DFT results

With DFT-PBE, we obtain for 3C-SiC [F-43m] (-1% biaxial strain in the (001) plane) a static permittivity of 10.3. As measured, unstrained SiC (3C, F-43m) has a static permittivity of 9.7 (300 K). With DFT (r2SCAN), we obtain for Al3P2As [P3m1] a static permittivity of 9.7. With DFT-PBE, we obtain for h-scandium mononitride [P63/mmc] (remark: doubtful) a static permittivity of 34.9. In experiments on ScN (Fm-3m), the static permittivity is 29.5 (film, spectroscopic ellipsometry). Calculations on fluorite CdF2 [Fm-3m] with DFT-PBEsol yield a static permittivity of 8.1. Measurements on CdF2 (Fm-3m) find a static permittivity of 8.33 (300 K, at 0.1-10 MHz). With DFT-PBEsol, we obtain for β-Ge3N4 [P63/m] (+1% biaxial strain in the (0001) plane) a static permittivity of 10.2. In experiments on Ge3N4 (phase not stated), the static permittivity is 6.5 (film). With PBE+D3(BJ), we obtain for palladium thiophosphate [P-3m1] a static permittivity of 8.1. Calculations on wurtzite aluminum antimonide (under biaxial strain of -1.5% in the (10-10) plane) with DFT-PBEsol (remark: doubtful) yield a static permittivity of 12.8. Experimentally, unstrained AlSb (F-43m) has a static permittivity of 11.22 (298 K). With DFT-PBEsol, we obtain for BaSrZr2O6 [Amm2] a static permittivity of 63.0. Calculations on GaAlB2N4 [Amm2] (+1% strain applied along the [100] axis) with DFT-PBEsol yield a static permittivity of 10.6. With PBE+D3(BJ), we obtain for 1T-HfS2 [P-3m1] (+2% uniaxial strain along [1-100]) a static permittivity of 30.4. Experiment gives unstrained HfS2 (CdI2 type, P-3m1) a static permittivity of 20.5 (in the basal plane, 298 K, infrared reflectance). Calculations on type-VIII clathrate silicon (+1.2% strain applied along the [001] axis) with DFT-PBE yield a static permittivity of 12.1. In experiments on unstrained Si (Fd-3m), the static permittivity is 11.7 (300 K). Calculations on magnesium zinc oxide (MgZnO2) [P4/mmm] (ε = -2.4% along [110], all other strain components zero) with DFT-PBE yield a static permittivity of 16.4. Calculations on α-cristobalite silicon dioxide [P41212] (+1.2% strain applied along the [100] axis) with DFT-PBEsol yield a static permittivity of 4.0. In experiments on unstrained SiO2 (cristobalite, P41212), the static permittivity is 3.81 (ceramic, microwave frequency). With DFT-PBE, we obtain for scandium indium oxide (ScInO3) [P63/mmc] a static permittivity of 16.8. Calculations on Mg3CdF8 [Pm-3m] with DFT-PBE yield a static permittivity of 12.7. Calculations on cesium potassium oxide (CsKO) [F-43m] (under biaxial strain of +1.6% in the (111) plane) with DFT (LDA) yield a static permittivity of 11.3.